Computed values

Q: What does PET-MAD-S 1.6 (machine-learned potential) give for Al3Zr2 (Cmcm)?
A: The formation energy from the elements is -0.5 eV/atom.
Experimentally, Al3Zr2 (orthorhombic Al3Zr2 type (oF40), Fdd2) has a formation enthalpy of -298 kJ/mol, or -0.6177 eV/atom (298 K, solution calorimetry in liquid Al).

Q: What does DFT (LDA) give for AlInSc2N4 (P4mm) (remark: doubtful: it includes the strain energy of another functional's geometry)?
A: The formation energy from the elements is -1.4 eV/atom.

Q: What does PET-OMat-S (machine-learned potential) give for Ta7W (C2/m)?
A: The formation energy from the elements is 0.0 eV/atom.

Q: What does DFT (LDA) give for RuFeSr3O8 (R3m) (remark: doubtful: it includes the strain energy of another functional's geometry)?
A: The formation energy from the elements is -2.3 eV/atom.

Task: estimate the SCAN result for Cu4Hf3SiGe (P-6) (remark: doubtful: it includes the strain energy of another functional's geometry).
Answer: formation energy from the elements -0.5 eV/atom

Q: What does DFT-HSE06 give for Cu2AgSbTe4 (I-42m)?
A: The formation energy from the elements is -0.2 eV/atom.

Task: estimate the r²SCAN+D3(BJ) result for C10H8Br2Cl2As2Pt (P-1).
Answer: formation energy from the elements 0.0 eV/atom

Q: What does DFT-r2SCAN give for Pt9Mn2Mg (P4/mmm)?
A: The formation energy from the elements is -0.6 eV/atom.

Q: What does DFT-r2SCAN give for NiBiO3 (Imma)?
A: The formation energy from the elements is -1.2 eV/atom.

Task: estimate the DFT-r2SCAN result for Ga4InAg2 (C2/m) (remark: doubtful: it includes the strain energy of another functional's geometry).
Answer: formation energy from the elements 0.1 eV/atom

Q: What does PET-OMat-S (machine-learned potential) give for Mg3HgS4 (R3m)?
A: The formation energy from the elements is -1.1 eV/atom.

Task: estimate the MS2 result for PbNa2I4 (Imma) (Imma ordering, 62% unlike pairs) (remark: doubtful: it includes the strain energy of another functional's geometry).
Answer: formation energy from the elements -1.1 eV/atom

Task: estimate the DFT-PBEsol result for FeCuSr2O3Se (P4/nmm).
Answer: formation energy from the elements -1.8 eV/atom

Q: What does DFT-PBEsol give for LaRuPtSi2 (P4/nmm)?
A: The formation energy from the elements is -1.0 eV/atom.

Task: estimate the SevenNet-0 (machine-learned potential) result for Cd7MnSeTe7 (Pmm2).
Answer: formation energy from the elements -0.5 eV/atom

Q: What does rev-vdW-DF2 give for In4Te2SeS (R3m)?
A: The formation energy from the elements is -0.4 eV/atom.

Task: estimate the DFT-r2SCAN result for Ga7P4Sb3 (R3m).
Answer: formation energy from the elements -0.3 eV/atom

Q: What does DFT (LDA) give for Li3KS2 (R-3m) (remark: doubtful: it includes the strain energy of another functional's geometry)?
A: The formation energy from the elements is -1.3 eV/atom.

Q: What does rVV10 give for C4H5BrClN3 (P-1)?
A: The formation energy from the elements is -0.2 eV/atom.

Q: What does PET-OMat-S (machine-learned potential) give for Ag3Au2Y3 (P-62m)?
A: The formation energy from the elements is -0.6 eV/atom.

Task: estimate the DFT-r2SCAN result for In3Sc2Hf3 (Immm).
Answer: formation energy from the elements -0.3 eV/atom

Task: estimate the DFT (LDA) result for Co5Ir (P-62m).
Answer: formation energy from the elements 0.0 eV/atom

Task: estimate the BEEF-vdW result for Pt6CrNb (P4/mmm) (remark: doubtful: it includes the strain energy of another functional's geometry).
Answer: formation energy from the elements -0.4 eV/atom

Q: What does OFR2 give for In2BPAs2 (Imm2) (remark: doubtful: it includes the strain energy of another functional's geometry)?
A: The formation energy from the elements is 0.0 eV/atom.

Task: estimate the PET-OMat-S (machine-learned potential) result for Al4Ga2N5As (P3m1).
Answer: formation energy from the elements -0.8 eV/atom

Q: What does DFT-HSE06 give for Cu2K4PSb (Amm2)?
A: The formation energy from the elements is -0.4 eV/atom.

Q: What does DFT (LDA) give for LiMnBi (P4/nmm) (remark: not the ground state; doubtful: it includes the strain energy of another functional's geometry)?
A: The formation energy from the elements is 0.3 eV/atom.

Q: What does DFT-r2SCAN give for Ni3CoCa2P4 (P-4m2) (remark: doubtful: it includes the strain energy of another functional's geometry)?
A: The formation energy from the elements is -0.8 eV/atom.

Q: What does rVV10 give for La3Se4 (R-3m)?
A: The formation energy from the elements is -1.9 eV/atom.
Experiment gives La3Se4 (I-43d) a formation enthalpy of -1340 kJ/mol (298 K).

Task: estimate the DFT (LDA) result for RuCrNb2 (Fm-3m).
Answer: formation energy from the elements -0.1 eV/atom

Task: estimate the rVV10 result for C8H14O6Te2 (P-1).
Answer: formation energy from the elements -0.5 eV/atom

Task: estimate the MACE-MPA-0 (machine-learned potential) result for RhLi5O4 (C2/m).
Answer: formation energy from the elements -1.7 eV/atom